Volume: calculated and measured

Na3VOS3 (Pnma): calculated: r2SCAN+rVV10 20.6 Å³/atom; r2SCAN meta-GGA 21.02 Å³/atom | lab: 21.05 Å³/atom (diffraction)
HI (C2/c): calculated: r2SCAN+rVV10 27.79 Å³/atom; r2SCAN+D4 29.28 Å³/atom | lab: 28.91 Å³/atom (diffraction)
C4H4O2N2 (P21/c): calculated: r2SCAN+rVV10 9.18 Å³/atom | lab: 9.65 Å³/atom (293 K, diffraction); 9.73 Å³/atom (293 K, diffraction); 9.50 Å³/atom (diffraction)
dwornikite (NiSO4·H2O): calculated: r2SCAN meta-GGA 9.47 Å³/atom; HSE06 hybrid DFT 9.72 Å³/atom; DFT-LDA 8.88 Å³/atom | lab: 9.52 Å³/atom (273 K, diffraction); 9.53 Å³/atom (diffraction); 9.50 Å³/atom (diffraction); 9.50 Å³/atom (193 K, diffraction)
C5H7N3O3 (P21/c): calculated: r2SCAN+D3(BJ) 9.088 Å³/atom; SevenNet-0+D3(BJ) (machine-learned potential) 9.137 Å³/atom; rVV10 9.076 Å³/atom | lab: 9.51 Å³/atom (120 K, diffraction)
C6H6BBrO2 (P-1): calculated: r2SCAN+rVV10 10.81 Å³/atom | lab: 11.61 Å³/atom (108 K, diffraction)
BaNiS2 (P4/nmm): calculated: GGA-PBE 21.82 Å³/atom; DFT-LDA 20.21 Å³/atom; r2SCAN meta-GGA 22.39 Å³/atom | lab: 21.82 Å³/atom (diffraction)
Cs2NaFeF6 (Fm-3m): calculated: GGA-PBE 17.51 Å³/atom; HSE06 hybrid DFT 17.03 Å³/atom; GGA-PBEsol 16.46 Å³/atom | lab: 16.68 Å³/atom (diffraction)
C2H5K2NO5S2 (P21/c): calculated: r2SCAN+rVV10 12.23 Å³/atom | lab: 12.97 Å³/atom (293 K, diffraction)
C5H10N10O2 (P-1): calculated: r2SCAN+rVV10 9.92 Å³/atom; HSE06+D3 10.39 Å³/atom; rVV10 10.14 Å³/atom | lab: 10.41 Å³/atom (100 K, diffraction)
HfF4 (C2/c): calculated: r2SCAN meta-GGA 12.04 Å³/atom | lab: 11.89 Å³/atom (diffraction)
γ-CaCl2·4H2O: calculated: r2SCAN+rVV10 12.1 Å³/atom | lab: 13.04 Å³/atom (diffraction); 11.77 Å³/atom (diffraction)
K2H2P2O6·H2O (P21/c): calculated: r2SCAN meta-GGA 13.16 Å³/atom | lab: 13.05 Å³/atom (100 K, diffraction)
A15 V3Si: calculated: r2SCAN meta-GGA 12.79 Å³/atom; DFT-LDA 12.27 Å³/atom; GGA-PBE 13.01 Å³/atom | lab: 13.30 Å³/atom (diffraction); 13.15 Å³/atom (diffraction); 13.03 Å³/atom (diffraction)
C4H6O2N2 (Pc): calculated: r2SCAN+rVV10 9.07 Å³/atom | lab: 9.60 Å³/atom (100 K, diffraction)
KCo(C2H8N2)(CO3)2·H2O (P2/c): calculated: r2SCAN+U+rVV10 9.53 Å³/atom | lab: 9.81 Å³/atom (173 K, diffraction)